Calculations on PrInTe2 (#166) with r2SCAN+rVV10 yield a K0 of 31 GPa.
Calculations on germanous oxide (GeO) (#19) with r2SCAN+rVV10 yield a K0 of 37 GPa.
With DFT (r2SCAN), we obtain for lithium praseodymium double tungstate (LiPrW2O8) (#2) a V/N of 13.2 Å^3/atom. As measured, LiPrW2O8 (P-1) has a volume of 12.93 Å³/atom (diffraction).
With r2SCAN+rVV10, we obtain for Zn3P2S8 (P-4n2) a computed energy band gap of 2.64 eV. In experiments on it, the band gap is 3.12 eV (optical).
Calculations on Zr(HF)(HNO3)15(XeF2)12(NO3)Xe3F7 (#8) with r2SCAN+D4 (remark: the magnetic order is undecided) yield a net magnetization of 0.03 Bohr magnetons per atom.
With DFT (r2SCAN), we obtain for MgPuO4 (#65) a computed energy band gap of 0.66 eV.
Calculations on NiRhAs (Pnma) with DFT (r2SCAN) yield a K0 of 203 GPa.
Calculations on Mg2CdTe3 (#9) with r2SCANh yield a V/N of 34.1 Å^3/atom.
Calculations on SrPd3Ga2 (#191) with r2SCAN with the RPA's correction yield an average E_f of a set of vacancies after RPA correction of 1.40 eV.
With DFT (r2SCAN), we obtain for CaGeF6 (#148) a D_calc of 3.28 g cm⁻³, an E_hull (compound itself excluded from the hull) of -38 meV atom⁻¹ and an energy of cohesion of 4.71 eV atom⁻¹.
With DFT (r2SCAN), we obtain for AuCd2 (#225) a D_calc of 10.18 g cm⁻³, an E_hull (compound itself excluded from the hull) of 8 meV atom⁻¹, an energy of cohesion of 2.04 eV atom⁻¹ and a density of states at the Fermi energy of 0.38 per eV per atom.
With DFT (r2SCAN), we obtain for Zr4Ir2N (#227) an E_surf for the lowest-energy termination of the most easily formed face in the N-rich limit of 1.68 J m⁻² and a work function Φ for the most stable facet and termination at the N-rich limit of 2.86 eV.